With HISS+SOC, we obtain for Hg2Zn3S5 in Imm2, no. 44 a theoretical bandgap of 2.06 eV.
With HSE06, we obtain for the (100) facet of Zr2AuAg in I4/mmm, no. 139 (6.3 Å film) a theoretical bandgap of 0.00 eV.
Calculations on Cd4SeS3 in P-43m, no. 215 with LDA yield a theoretical bandgap of 0.72 eV.
Calculations on the (100) facet of MgZn2Te3 in I-4m2, no. 119 (10.9 Å film) with HISS yield a theoretical bandgap of 3.05 eV.
Calculations on the (010) facet of arsenopyrite-type FeAsTe (9.1 Å film) with N12-SX yield a theoretical bandgap of 0.77 eV.
With HSEsol, we obtain for a sheet of Sn2Ge2S3Se5 in Pm (2 layers) a theoretical bandgap of 0.99 eV.
Calculations on a (10-10) film of Y3PSe2 (about 14 Å thick ({211} on the underlying cubic axes), with In for the outermost Y) with r²SCAN yield a theoretical bandgap of 0.00 eV.
With vdW-DF, we obtain for the (0001) surface of 9R Li in R-3m (22.3 Å film) a theoretical bandgap of 0.00 eV. Measurements on bulk Li (R-3m) find a band gap of 0 eV (a metal, no gap).
Calculations on Rh2Pt in I4/mmm with r²SCAN+SOC yield a theoretical bandgap of 0.00 eV.
Calculations on BeCu2GeS4 in C2, no. 5 with r²SCAN yield a theoretical bandgap of 1.30 eV.
With BLYP, we obtain for the (110) facet of MgScNiCu in F-43m, no. 216 (8.8 Å film) a theoretical bandgap of 0.00 eV.
With PBEsol, we obtain for the (110) facet of RuPtNi2Al4 in P4mm, no. 99 (6.4 Å film) a theoretical bandgap of 0.00 eV.
Calculations on the (10-10) facet of Y3RhIn2Al3 in P-62m, no. 189 (18.5 Å film) with MGGAC yield a theoretical bandgap of 0.00 eV.
Calculations on CrTaC2 in P4/mmm with HISS yield a theoretical bandgap of 0.00 eV.
Calculations on the (11-20) facet of V6Mo in R-3, no. 148 (16.7 Å film) with r²SCAN yield a theoretical bandgap of 0.00 eV.
Calculations on LiBC in P-6m2, no. 187 with HSE06 yield a theoretical bandgap of 0.00 eV.